First-principles data

Nb10Co2Pt3 (space group Pnnm) by DFT-r2SCAN -> shear modulus 98 GPa, Young's modulus 255 GPa
Ni$_6$IrCu (space group Cmmm, #65) by DFT-r2SCAN -> volume 11.2 Å³ per atom
InTe (space group C2/m) by DFT-r2SCAN -> density 5.36 g/cm³, energy above competing phases 7 meV/atom, cohesive energy 2.80 eV/atom [experiment: InTe (tetragonal, I4/mcm): density = 6.29 g/cm³]
alpha-AgVO$_3$ by DFT-HSE06 -> calculated band gap 3.13 eV
CuCd2InSe4 (space group I-42m) by DFT-r2SCAN -> electronic permittivity by r2SCAN 9.07
Pd4Au2Hg2Sb (space group Cmmm) by DFT-r2SCAN -> shear modulus 20 GPa, Young's modulus 56 GPa
Pb4ZnBeSi4O14 (space group P-4) by DD-r2SCANH with spin-orbit coupling -> calculated band gap 5.09 eV
Ti$_5$NbC$_6$ (space group C2/m, #12) by DFT-r2SCAN -> shear modulus 204 GPa, Young's modulus 490 GPa
MnAu$_3$Sn$_4$ (space group P6$_3$mc, #186), (0001) slab by RPBE -> adsorption energy of H by RPBE 0.18 eV, adsorption energy of CO by RPBE -0.02 eV, adsorption energy of H less that of CO by RPBE 0.19 eV
KCu2H3P2O8F2 (space group C2/m) by DFT-HSE06 -> calculated band gap 4.22 eV
GSO (Gd$_2$SiO$_5$) by DFT-HSE06 -> calculated least direct gap 6.60 eV, calculated band gap with spin-orbit coupling 6.38 eV [experiment: band gap = 5.95 eV]
Y$_4$MgSi$_3$ (space group I4/mcm, #140) by DFT-r2SCAN (remark: the magnetic order is undecided) -> largest atomic moment 0.06 μB, magnetisation 0.05 T, size of the spin polarisation at Fermi level 16 %, lead of parallel spins over the best other order 3 meV per magnetic atom